{"compound": "Al2PSb", "space_group": "R-3m", "method": "WC+SOC", "theoretical band gap [eV]": 0.0}
{"compound": "1T-TiS2", "space_group": "P-3m1", "method": "GFN1-xTB (tight binding)", "remark": "doubtful: it relaxed to a cell whose proportions differ from the given one's by over 8%", "theoretical band gap [eV]": 0.0, "measured": "band gap = 0.3 eV (CdI2 type, single crystal)"}
{"compound": "tetragonal LiInO2", "space_group": "P4/nmm, no. 129", "system": "-1.5% (001) biaxial strain", "method": "HSE06@PBE", "theoretical band gap [eV]": 2.6, "measured": "unstrained LiInO2 (tetragonal, I41/amd): band gap = 4.0 eV (powder, UV-vis diffuse reflectance)"}
{"compound": "WAsI", "space_group": "P-6m2", "method": "LDA", "theoretical band gap [eV]": 0.0}